r2SCAN gives double perovskite Ba2InNbO6 an ε∞ (r2SCAN) of 4.53.

r2SCAN predicts that Sm2RhGe2 (C2/m) (remark: 4f moments left out) has a net spin moment of 0.00 Bohr magnetons per atom.

diffusion Monte Carlo on cohesion (with LDA's fixed nodes, against r2SCAN) predicts that SrB2S4 (P21/c) has a DMC correction to E_coh of -0.06 eV/atom.

HSE06 predicts that Sr4SeS3 (C2/m) has a theoretical Eg of 3.30 eV.

r2SCAN+rVV10 gives Al2BiAs (I-42d) a mean atomic volume of 26.8 A^3/atom.

Measurements on Ba2Nb2TeO10 (Pbca) find a volume of 14.90 Å³/atom (diffraction). r2SCAN predicts that Ba2Nb2TeO10 (Pbca) has a mean atomic volume of 15.1 A^3/atom.

r2SCAN predicts that LiMgPtGe (F-43m) has a formation enthalpy of -0.65 eV/atom.

r2SCAN gives BaSr2Ti2O7 (I4/mmm) a net spin moment of 0.00 Bohr magnetons per atom.

r2SCAN gives Co3ZnN (Pm-3m) a theoretical Eg of 0.00 eV.

r2SCAN gives Zr2N (P42/mnm) a theoretical Eg of 0.00 eV.

Experimentally, Ag3PS4 (Pmn21) has a band gap of 2.43 eV (powder, diffuse reflectance). HSE06 gives Ag3PS4 (Pmn21) a theoretical Eg of 2.21 eV.

r2SCAN+U+rVV10 gives NH4MgPO4·H2O (Pc) (spin polarisation off) a theoretical lowest direct bandgap of 5.79 eV.

r2SCAN gives FeAl6Sn2 (P-62m) a modulus of elasticity in shear of 40 GPa and a Young's modulus of elasticity of 101 GPa.

In the lab, VSi2 (P6422) shows a density of 4.7 g/cm³ (hexagonal). r2SCAN+rVV10 gives hexagonal VSi2 a density of 4.77 g/cm^3, an E_hull (compound itself excluded from the hull) of -133 meV/atom, a cohesive energy of the solid of 5.35 eV/atom and a N(EF) of 0.53 per eV per atom.

the RPA on formation and cohesion (on r2SCAN's orbitals) predicts that BiInS2 (P21/m) (remark: from fcc In) has a formation energy E_f at the RPA level of -0.525 eV/atom.

r2SCAN predicts that the (100) surface of Na2C2O4 (P21/c) has a surface energy γ of 0.35 J m-2.